Calculated properties

1. Sc4RuCuAgGa in R-3m, 2 + 2 superlattice: r2SCAN calculated density 6.011 g cm⁻³, mean nearest-neighbor separation 2.791 Å, length of lattice vector a 4.663 Å, c lattice constant 45.94 Å, average distance between Cu and its 14 nearest neighbours 3.031 Å, average distance between Ag and its 14 nearest neighbours 3.073 Å
2. Li2AgSb in F-43m: r2SCAN calculated density 5.623 g cm⁻³, mean nearest-neighbor separation 2.858 Å, length of lattice vector a 6.601 Å, average distance between Ag and its 8 nearest neighbours 2.858 Å; vs measured: a = 6.583 Å (diffraction)
3. LaYAs2Te2 in P21/m, 2 + 2 superlattice: r2SCAN calculated density 6.373 g cm⁻³, mean nearest-neighbor separation 2.917 Å, length of lattice vector a 8.527 Å, b-axis lattice constant 4.125 Å, c lattice constant 18.75 Å, cell angle beta (conventional cell) 90.04 degrees
4. VCrW6 in Pmmm, 1 + 1 superlattice: r2SCAN calculated density 16.59 g cm⁻³, mean nearest-neighbor separation 2.680 Å, length of lattice vector a 3.118 Å, b-axis lattice constant 4.412 Å, c lattice constant 8.774 Å, average distance between V and its 8 nearest neighbours 2.696 Å
5. SrCaIr2 in Pmc21: r2SCAN calculated density 8.074 g cm⁻³, mean nearest-neighbor separation 2.685 Å, length of lattice vector a 4.521 Å, b-axis lattice constant 5.543 Å, c lattice constant 8.406 Å, average distance between Ca and its 13 nearest neighbours 3.500 Å
6. BaPdRuSiGe in C222, 1 + 1 superlattice: r2SCAN calculated density 6.927 g cm⁻³, mean nearest-neighbor separation 2.606 Å, length of lattice vector a 5.885 Å, b-axis lattice constant 12.33 Å, c lattice constant 5.889 Å, average distance between Ge and its 4 nearest neighbours 2.461 Å
7. Nb2Pd3Pt3 in Pmmm, 1 + 1 superlattice: r2SCAN calculated density 14.65 g cm⁻³, mean nearest-neighbor separation 2.774 Å, length of lattice vector a 3.920 Å, b-axis lattice constant 3.926 Å, c lattice constant 8.030 Å, average distance between Pd and its 12 nearest neighbours 2.793 Å
8. FeCoNiPt in Pm, 2 + 2 superlattice: PBEsol calculated density 12.84 g cm⁻³, mean nearest-neighbor separation 2.468 Å, length of lattice vector a 7.178 Å, b-axis lattice constant 3.642 Å, c lattice constant 7.290 Å, cell angle beta (conventional cell) 90.03 degrees
9. Ca4Cu3Ag3Ga2 in R-3m, 2 + 2 superlattice: r2SCAN calculated density 5.699 g cm⁻³, mean nearest-neighbor separation 2.805 Å, length of lattice vector a 5.566 Å, c lattice constant 53.03 Å, average distance between Ag and its 6 nearest neighbours 2.832 Å, average distance between Cu and its 6 nearest neighbours 2.704 Å
10. TaNbAu8Ag2 in P4/mmm, 1 + 1 superlattice: r2SCAN calculated density 16.36 g cm⁻³
11. La2Pd4Sb2AsP in P21/m, 2 + 2 superlattice: r2SCAN calculated density 8.351 g cm⁻³, mean nearest-neighbor separation 2.689 Å, length of lattice vector a 9.129 Å, b-axis lattice constant 4.563 Å, c lattice constant 10.05 Å, cell angle beta (conventional cell) 90.19 degrees
12. InBiSe2 in R-3m: r2SCAN calculated density 6.968 g cm⁻³, mean nearest-neighbor separation 3.026 Å, length of lattice vector a 4.281 Å, c lattice constant 21.71 Å, average distance between Se and its 6 nearest neighbours 3.064 Å
13. Ba2Sr2Pt2AuZn in P-6m2, 2 + 2 superlattice: r2SCAN calculated density 6.204 g cm⁻³, mean nearest-neighbor separation 2.980 Å, length of lattice vector a 4.602 Å, c lattice constant 16.09 Å, average distance between Ba and its 6 nearest neighbours 3.341 Å, average distance between Sr and its 6 nearest neighbours 3.266 Å
14. VRu3 in Pm-3m: r2SCAN calculated density 10.93 g cm⁻³, mean nearest-neighbor separation 2.669 Å, length of lattice vector a 3.775 Å, average distance between Ru and its 12 nearest neighbours 2.669 Å
15. Y2Co3Ru3Ni4 in P6/mmm, 2 + 2 superlattice: PBEsol calculated density 8.744 g cm⁻³, mean nearest-neighbor separation 2.501 Å, length of lattice vector a 4.937 Å, c lattice constant 16.06 Å, average distance between Ru and its 8 nearest neighbours 2.498 Å, average distance between Co and its 8 nearest neighbours 2.433 Å
16. CaNiPdGeSi in Pma2, 2 + 2 superlattice: r2SCAN calculated density 6.047 g cm⁻³, mean nearest-neighbor separation 2.501 Å, length of lattice vector a 5.855 Å, b-axis lattice constant 9.669 Å, c lattice constant 5.936 Å, average distance between Ni and its 4 nearest neighbours 2.335 Å